DFT results

formula & symmetry & case & theory & remark & calculated band gap [eV] & experiment \\
\hline
Hf$_2$O$_8$TiZr & Pmmm & - & PBE0 & - & 4.49 & - \\
Sb2AsClBr2 & Pmn21 & - & PBE+D3(BJ) & doubtful: the gap is so narrow that the bands may be crossed or inverted & 0.09 & - \\
GaP & R-3m & (0001) surface, 12.6 Å film & PBEsol+D3+SOC & - & 0.00 & bulk GaP (phase not stated): band gap = 2.26 eV (indirect, approximate) \\
BrClNa$_2$(11$\bar{2}$0) surface & R$\bar{3}$m & t$_{film}$ = 11.9 Å & HSE06@PBE & - & 5.26 & - \\
Cl$_2$ILi$_3$(100) surface & I4/mmm & t$_{film}$ = 3.9 Å & hybrid DFT (HSE06) & - & 4.41 & - \\
AsIn$_4$P$_3$ & Cm & - & HSE06@PBE & - & 1.02 & - \\
InGaSbAs & P3m1 & (11-20) surface, 4.3 Å film & DFT (PBEsol) & - & 1.41 & - \\
Mg$_2$O$_3$Zn(11$\bar{2}$0) surface & P$\bar{3}$m1 & t$_{film}$ = 4.5 Å & hybrid DFT (HSE06) & - & 1.92 & - \\
Cl$_2$Mg & - & nanosheet & hybrid DFT (HSE06) & - & 7.52 & - \\
BrClK$_2$ & R$\bar{3}$m & - & GLLB-SC & - & 9.01 & - \\
HfO$_3$Pb & P4mm & - & PBEsol0 & - & 3.92 & HfO3Pb (perovskite, Pbam): band gap = 3.4 eV (optical measurement) \\
Cu(001) surface & - & t$_{film}$ = 7.2 Å & PBE+D3(BJ) & - & 0.00 & bulk Cu (Fm-3m): band gap = 0 eV (a metal, no gap) \\
BaO$_3$Zr(100) surface & I4/mcm & t$_{film}$ = 11.9 Å & DFT (PBE) & - & 3.55 & bulk BaO3Zr (cubic perovskite, Pm-3m): band gap = 5.3 eV \\
HfS$_2$ & P6$_3$mc & nanosheet, layer count 4 & hybrid DFT (HSE06) & - & 1.88 & bulk HfS2 (P-3m1): band gap = 2.06 eV (20 K, transmittance and thermoreflectance) \\
AlGaV2Se8 & C2 & - & PBE0 & - & 1.59 & - \\
GeN$_8$Si$_2$Sn$_3$ & Pm & - & PW91 & - & 1.16 & - \\